Sc$_3$PdAl$_3$Si$_2$ in P$\bar{6}$2m, (10$\bar{1}$0) surface plane, 11.4 Å film
functional: r²SCAN+D3(BJ)
work function: 3.30 eV

In$_3$GaN$_2$As$_2$ in Amm2, point defect $\mathrm{V_{As}}^{×}$, 32-atom cell, from the pure elements
functional: PET-OMat-S (machine-learned potential)
defect formation energy: 0.40 eV

sillimanite (Al$_2$SiO$_5$), point defect $\mathrm{Sn_{Si}}$, 1 in 4
functional: N12
calculated widest gap near the Fermi level: 4.029 eV
calculated gap between filled and empty levels: 4.029 eV
experiment: undoped Al2SiO5 (Pnma): band gap 9.1 eV (single crystal, XPS valence edge plus core-level electron energy loss onset)

Si$_2$CGe in Pmc2$_1$, point defect $\mathrm{V_{Si}}^{×}$ (site 3 of 4), 32-atom cell
functional: DFT (LDA)
density of states within about 0.4 eV of the Fermi level: 0.131 states/eV per atom

PuAl$_4$ in Imma, (100) surface plane, 4.4 Å film
functional: DFT (PBEsol)
remark: not the ground state
work function: 3.66 eV

Ta$_5$Mo in Cmmm, (010) surface plane, 6.9 Å film
functional: SevenNet-0 (machine-learned potential)
surface energy: 2.76 J/m2

Ca$_2$CuFeO$_3$S, thin (100)-oriented layer, about 8 Å thick, with Al for the outermost Fe
functional: DFT (r2SCAN)
remark: doubtful
ionization energy: 3.75 eV

Hf$_6$FeCo$_2$N$_6$ in Fmmm
functional: hybrid DFT (HSE06)
largest spin moment on one atom: 1.109 μB

AgCu$_5$Zn$_4$ in P4/mmm, (110) surface plane, 6.2 Å film
functional: hybrid DFT (HSE06)
calculated band gap: 0.00 eV

YTaGe in I4/mmm
functional: hybrid DFT (HSE06)
density of states within about 0.4 eV of the Fermi level: 0.670 states/eV per atom

MgAl$_2$GeO$_6$ in C2/c
functional: DFT (PBEsol)
volume: 11.2 Å³/atom

Sc2TeSe in R-3m
functional: hybrid DFT (HSE06)
calculated band gap: 0.00 eV